hexagonal Y$_{2}$S [P6$_{3}$mc, #186], lattice fixed to that of Sc$_{2}$S; HSE06; theoretical energy gap: 0.0 eV
hexagonal AlS [P6$_{3}$/mmc, #194], at 3 GPa; HSE06+D3; theoretical energy gap: 2.1 eV
cubic Ba$_{2}$ZnSeO$_{6}$ [Fm$\bar{3}$m, #225]; HSE06; theoretical energy gap: 1.4 eV
trigonal ordered Hf$_{0.2}$Zr$_{0.8}$Se$_{2}$ [P$\bar{3}$m1, #164], ε_[11$\bar{2}$0] = +3%, uniaxial; rVV10; theoretical energy gap: 0.2 eV
rhombohedral ordered PbS$_{0.75}$Se$_{0.25}$ [R3m, #160]; HSE06 (remark: doubtful: the cells may differ in a second way, such as a distortion that only some of them made, so their differences needn't come from the stated change); theoretical energy gap: 1.9 eV
tetragonal CuO [P4$_{2}$/mmc, #131], ε_[001] = +2.4%, uniaxial; PBEsol+DMFT; theoretical energy gap: 2.4 eV
monoclinic Au$_{2}$AgAl [C2/m, #12], lattice fixed to that of Au$_{2}$AgZn; HSE06; theoretical energy gap: 0.0 eV
SnBr2I2 [C2/c]; HSE06+D3(BJ); theoretical energy gap: 3.1 eV
tetragonal BaBiO$_{2}$I [I4mm, #107]; B3PW91; theoretical energy gap: 3.3 eV
Pb3S2Se [Cmc21], on the lattice of Hg3S2Se; PBEsol; theoretical energy gap: 0.0 eV
tetragonal ordered Sr$_{0.5}$Ca$_{0.5}$F$_{2}$ [P4/mmm, #123]; r2SCAN; theoretical energy gap: 7.6 eV
tetragonal Ta$_{3}$Si [I4/mmm, #139]; PBEsol; theoretical energy gap: 0.0 eV [experiment: Ta3Si (A15, Pm-3n): band gap 0 eV (a metal, no gap)]
B3 BeSe; HSE06; theoretical energy gap: 3.5 eV [experiment: band gap 4.3 eV (adamantine, 300 K)]
tetragonal LiPbSb [P4/nmm, #129]; WC (remark: doubtful: the k-points may have missed a band edge, or a crossing of bands); theoretical energy gap: 0.2 eV
orthorhombic Ti$_{2}$TaCu$_{3}$ [Pmmm, #47], lattice fixed to that of Ti$_{2}$TaAl$_{3}$; HSE06; theoretical energy gap: 0.0 eV
orthorhombic Sr$_{2}$CuO$_{3}$ [Immm, #71], ε_[001] = -1%, uniaxial; HISS; theoretical energy gap: 0.0 eV [experiment: unstrained Sr2CuO3 (single-chain cuprate, Immm): band gap 1.5 eV]
rhombohedral InBPSb [R3m, #160], -1.5% strain along [0001], no Poisson relaxation; vdW-DF3-opt1; theoretical energy gap: 0.5 eV
rhombohedral Y$_{2}$SnC [R$\bar{3}$m, #166]; PBEsol; theoretical energy gap: 0.0 eV
triclinic CaAlGa$_{3}$O$_{7}$ [P1, #1], ε_[010] = +1%, uniaxial; HSE06; theoretical energy gap: 4.8 eV
rhombohedral KNbO$_{3}$, (0001) biaxial strain, ε = +1%; LAK; theoretical energy gap: 2.9 eV
rhombohedral In$_{2}$ScAl$_{2}$N$_{5}$ [R3m, #160]; HSE06; theoretical energy gap: 2.2 eV
trigonal TiZrPtS$_{6}$ [P3m1, #156]; HSEsol; theoretical energy gap: 0.8 eV
orthorhombic HfPb$_{2}$GeO$_{8}$ [Cmm2, #35], lattice fixed to that of HfSn$_{2}$GeO$_{8}$; HSE06; theoretical energy gap: 2.6 eV
Th2NAsO [P3m1], +1% biaxial strain in the (0001) plane; r²SCAN+D3(BJ)-ATM; theoretical energy gap: 1.3 eV